AgBF4 (Pnma): theory against experiment

Volume. Calculations give 11.4 Å³/atom with r2SCAN+rVV10, 12.01 Å³/atom with AFQMC on the volume (with the RPA's size correction and r2SCAN+rVV10's curve) and 11.76 Å³/atom with DFT-r2SCAN. Experiment gives 12.09 Å³/atom (diffraction).